compound; symmetry; measured; method; remark; formation energy [eV per atom]
MgAu2TiGe2; R3m; -; PBEsol; -; -0.37
BaCu₂PAs; No. 107; -; PBEsol; -; -0.54
AlIn3Ga2As6; P1; -; MACE-MPA-0 (machine-learned potential); -; -0.30
Ga₃AlN₃P; No. 8; -; PET-MAD-S 1.6 (machine-learned potential); -; -0.61
ordered WGe₀.₅Si₁.₅; No. 38; -; PBEsol; doubtful: it includes the strain energy of another functional's geometry; -0.32
BiSbBr₆; No. 146; -; PET-OMAD-S+D3(BJ) (machine-learned potential); -; -0.92
ZrTaS₂Se₂; No. 6; -; r2SCAN+D3(BJ); -; -1.37
L21 Co₂FeGe; -; formation enthalpy -46 kJ/mol (give or take 0.022, at 298 K, by direct synthesis calorimetry); PBEsol; -; -0.19
Na2ClBr; R-3m; -; PET-OMat-S+D3(BJ) (machine-learned potential); -; -1.95
ordered Al₀.₅Ga₁.₅O₃; No. 8; -; PBE; doubtful: it includes the strain energy of another functional's geometry; -2.04
SnBiSbTe4; C2/m; -; MACE-MPA-0 (machine-learned potential); doubtful: it includes the strain energy of another functional's geometry; -0.24
2H delafossite AuAlO₂; -; -; AM05; doubtful: it includes the strain energy of another functional's geometry; -1.84
GeSiSO3; P1; -; PBEsol; -; -1.79
PtTe; R-3m; -; MACE-MPA-0 (machine-learned potential); -; -0.39
PtAu; No. 187; -; PBEsol; -; 0.05
ordered Hf₀.₁₂₅Zr₀.₈₇₅N; No. 12; -; PET-MAD-S 1.6 (machine-learned potential); -; -1.97
HfSnS4; Imma; -; r²SCAN; doubtful: it includes the strain energy of another functional's geometry; -1.11
Ta₂V₃CN₄; No. 139; -; r²SCAN; doubtful: it includes the strain energy of another functional's geometry; -0.99
Ga₂AlNP₂; No. 44; -; PBE; doubtful: it includes the strain energy of another functional's geometry; -0.39
Co₂CSe; No. 31; -; AM05; doubtful: it includes the strain energy of another functional's geometry; 0.17
In3GaP4; Cm; -; PBEsol; -; -0.24
TaW₃S₈; No. 187; -; rSCAN; doubtful: it includes the strain energy of another functional's geometry; -1.00
α-PbF₂; -; formation enthalpy -677 kJ/mol (orthorhombic); LDA; doubtful: it includes the strain energy of another functional's geometry; -2.59
BaAl₂B₂O₇; No. 155; -; MACE-MPA-0 (machine-learned potential); -; -3.00